compound	space group	functional	remark	result	observed
Na3MoCl6 (sodium hexachloromolybdate(III))	P-31c	r²SCAN+U	-	mass per unit volume 2.50 g/cm^3; energy relative to the most stable decomposition products -11 meV per atom	-
F7 In1 Lu2	Cmm2	HSE06	-	net magnetization 0.00 μB per atom	-
Cs2 In2 Tl1	I4/mmm	PBE	-	volume per atom 42.8 A^3/atom	-
Cr1 F6 Tl2 Zn1	P4/mmm	r²SCAN+U	-	calculated bandgap energy 1.92 eV	-
CsMnI3 (cesium manganese iodide)	P63/mmc	HSE06	-	calculated bandgap energy 3.85 eV	-
Cd1 Rb1 Sb1	P-6m2	HSEsol	-	net magnetization 0.00 μB per atom	-
Eu3InO	Pm-3m	r2SCAN	-	formation energy -1.52 eV per atom	-
Ag1 Te2 Tm1	Pmc21	r²SCAN+rVV10	4f moments left out	net magnetization 0.00 μB per atom	-
Ag1 Br1 Cl8	Pccm	PBE	-	formation energy -0.13 eV per atom	-
Hg2 Mg1 Sc1	Fm-3m	r2SCAN	-	shear modulus μ 32 GPa; E 84 GPa	-
Eu2 H7 Rb3	I4/mmm	PBE	-	net magnetization 1.17 μB per atom	-
At1 Cs1 F1	I4/mmm	r²SCAN+rVV10	-	mass per unit volume 5.79 g/cm^3; energy relative to the most stable decomposition products 10 meV per atom	-
ordered K0.5Na0.5Sn2As2	P-6m2	r2SCAN	-	mass per unit volume 5.07 g/cm^3; energy relative to the most stable decomposition products 21 meV per atom; E_coh per atom 2.97 eV per atom; N(EF) 0.32 per eV per atom	-
Ge1 K1 Se4 Sm1	P21	PBE	-	mass per unit volume 4.50 g/cm^3; energy relative to the most stable decomposition products -14 meV per atom	Ge1 K1 Se4 Sm1 (monoclinic): density 4.76 g/cm³ (calculated from X-ray cell)
Cr4 Na3 O8	R3m	PBE	-	net magnetization 0.00 μB per atom	-
modderite (cobalt arsenide)	-	r²SCAN+rVV10	-	volume per atom 13.1 A^3/atom	volume 13.52 Å³/atom (diffraction)
Na2 O4 Rb1 V1	I-42m	r2SCAN	-	calculated bandgap energy 4.25 eV	-
Ag1 Cu3 S5	R3m	r2SCAN	-	mass per unit volume 4.67 g/cm^3; energy relative to the most stable decomposition products 41 meV per atom; E_coh per atom 3.44 eV per atom; N(EF) 0.36 per eV per atom	-
FeVO4	Cmcm	r2SCAN	-	mass per unit volume 3.99 g/cm^3; E_coh per atom 5.60 eV per atom	FeVO4 (P-1): density 3.68 g/cm³
CeRu2B2	Fddd	r2SCAN	-	formation energy -0.60 eV per atom	-
LiLu3O5	P-1	HSE06	-	formation energy -3.33 eV per atom	-
Be1 C1 Si1	Cmcm	HSE06	-	calculated bandgap energy 0.00 eV	-
Ga4 O5	Pmm2	r2SCAN	-	net magnetization 0.00 μB per atom	-
KPbFe2O3F3	Pc	r²SCAN+U	-	mass per unit volume 5.93 g/cm^3	-